compound; space group; case; method; remark; result; experiment
fcc W; -; -; GFN1-xTB (tight binding); -; V/N 16.9 Å³ per atom; W (Im-3m): volume = 15.85 Å³/atom (298 K, diffraction)
Si4C3Ge; P6_3mc; ε_[0001] = -3%, uniaxial; PBEsol; -; "a-axis lattice constant 6.588 Å; length of lattice vector c 5.227 Å; density ρ 3.735 g/cm³; average nearest-neighbor distance ⟨dNN⟩ 1.949 Å; shortest Si–neighbor distance in the first coordination shell 1.891 Å; longest Si bond length in the first coordination shell 2.008 Å"; -
ordered W3Ga0.5Al0.5; Pm-3; ε_[110] = +1.2%, uniaxial; PBEsol; -; "DOS within ~0.2 eV of EF 0.397 states/eV per atom; strain energy per atom 2.242 meV atom⁻¹; uniaxial stress (+ tensile, − compressive) 4.000 GPa"; -
tin copper oxide (SnCuO2); -; sheet; PBE; -; work function φ 5.15 eV; -
strontium zirconium titanium oxide (Sr3ZrTi2O9); P4/mmm; -; MACE-MPA-0 (machine-learned potential); without LO-TO splitting; maximum zone-center phonon frequency (no LO-TO splitting) 801 cm⁻¹; -
ordered In0.6Sc0.4N; R-3m; -; PET-OMAD-S+D3(BJ) (machine-learned potential); -; formation energy -0.84 eV per atom; -
GeS; -; sheet; MACE-MPA-0 (machine-learned potential); without LO-TO splitting; maximum zone-center phonon frequency (no LO-TO splitting) 303 cm⁻¹; -
copper manganese oxide (CuMnO2); P-1; under biaxial strain of +2.4% in the (100) plane, other dimensions fixed; PBEsol; -; "average nearest-neighbor distance ⟨dNN⟩ 1.872 Å; shortest Cu–neighbor distance in the first coordination shell 1.855 Å; longest Cu bond length in the first coordination shell 1.856 Å"; -
MgGeZn2O4; P3m1; on the lattice of MgCdZn2O4; PBE; -; calculated lowest direct band-gap energy E_dir 1.494 eV; -
GaBN2; P-6m2; -; r2SCAN+rVV10; doubtful; direction-averaged hole mass mh (harmonic mean) 0.506 mₑ; -
TaWSe4; -; sheet; r2SCAN; -; DOS within ~0.2 eV of EF 0.444 states/eV per atom; -
hafnium titanium molybdenum nitride (HfTiMoN3); P3m1; -3% biaxial strain parallel to (11-20); PBEsol; -; "DOS within ~0.2 eV of EF 0.487 states/eV per atom; average in-plane stress (tensile positive) -15.46 GPa"; -
rock-salt ZrN; Fm-3m; -; PBE; -; "DOS within ~0.2 eV of EF 0.335 states/eV per atom; mean magnitude of the group velocity on the Fermi surface 10.19 10⁵ m/s; G_Hill 150.3 GPa; Hill Young's modulus EH 376.5 GPa; elastic stiffness c11 536.2 GPa; elastic stiffness c12 112.3 GPa"; shear modulus = 160 GPa, Young's modulus = 510 GPa (fcc), C11 = 471 GPa (295 K, neutron scattering), C12 = 88 GPa (295 K, neutron scattering)
akimotoite (MgSiO3); -; under biaxial strain of +3% in the (0001) plane, other dimensions fixed; r2SCAN; -; "strain energy per atom 28.60 meV atom⁻¹; average in-plane stress (tensile positive) 16.41 GPa"; -
Al-Au compound Al2Au; Fm-3m; lattice parameters set to Al2Cu values; PBE; -; lowest optical phonon frequency at Γ (imaginary shown as negative) 287.9 cm⁻¹; -
lanthanum manganese oxide (LaMn2O4); C2/c; -; PBE+U; -; formation energy -2.64 eV per atom; -